With MACE-MPA-0+D3(BJ) (machine-learned potential), we obtain for orthorhombic Al3As2Bi (#44) a cell volume per atom of 25.2 Å³ per atom. Calculations on Ti3Te (Pm-3m) with DFT (r2SCAN) yield an average DOS within approximately ±0.2 eV of the Fermi level of 1.228 states/eV per atom, an unscreened plasma energy averaged over polarisation directions of 4.051 eV and a directionally averaged resistivity–mean free path product of 9.836 10⁻¹⁶ Ω m². With DFT (r2SCAN), we obtain for tetragonal HfNbPd (#129) an average DOS within approximately ±0.2 eV of the Fermi level of 0.742 states/eV per atom, a free-carrier plasma energy in the c direction of 4.101 eV, a directionally averaged resistivity–mean free path product of 12.09 10⁻¹⁶ Ω m², a basal-plane ρλ of 11.34 10⁻¹⁶ Ω m² and a c-axis resistivity–mean free path product of 13.93 10⁻¹⁶ Ω m². Calculations on ZrSn2S3Se3 (P3m1) (-0.5% biaxial strain in the (0001) plane) with DD-r²SCANH yield a calculated lowest direct bandgap of 1.832 eV. Calculations on cubic MgTe4Zn3 (#215) ((110)-plane biaxial strain: +3%) with WC yield a calculated lowest direct bandgap of 0.874 eV. Experimentally, unstrained MgTe4Zn3 (alloy, F-43m) has a band gap of 2.4 eV (UV-vis-NIR transmittance). Calculations on monoclinic AuCrSe4 (#10) with DFT (r2SCAN) yield a cell volume per atom of 22.7 Å³ per atom. With PET-OMAD-S+D3(BJ) (machine-learned potential), we obtain for rhombohedral Cl6Cu2Sn (#146) a G_VRH of 11.08 GPa, a Hill Young's modulus EH of 28.61 GPa, an elastic stiffness coefficient c11 of 52.75 GPa, an elastic stiffness coefficient c12 of 20.76 GPa, an elastic stiffness coefficient c13 of 8.29 GPa and an elastic stiffness coefficient c33 of 34.23 GPa. Calculations on orthorhombic bismuth tungstate (#41) with evGW0@r²SCAN yield a calculated band gap Eg of 3.71 eV. Calculations on BaSrTe2 (P4/mmm) (at 1 GPa) with DFT (r2SCAN) yield a calculated band gap Eg of 1.99 eV. With DFT (PBEsol), we obtain for monoclinic FeTe5 (#12) a ΔEf of 0.07 eV/atom. Calculations on cubic AlCu7 (#225) with r²SCAN+D3(BJ)-ATM yield an average DOS within approximately ±0.2 eV of the Fermi level of 0.249 states/eV per atom. With DFT (r2SCAN), we obtain for monoclinic C3PtSi3Sn (#6) a density ρ of 6.595 g/cm^3, a mean NN distance of 1.973 angstrom, a unit cell dimension a of 5.753 angstrom, a b lattice parameter of 3.218 angstrom, a lattice constant c of 5.922 angstrom and a lattice angle β of the conventional cell of 94.54 °.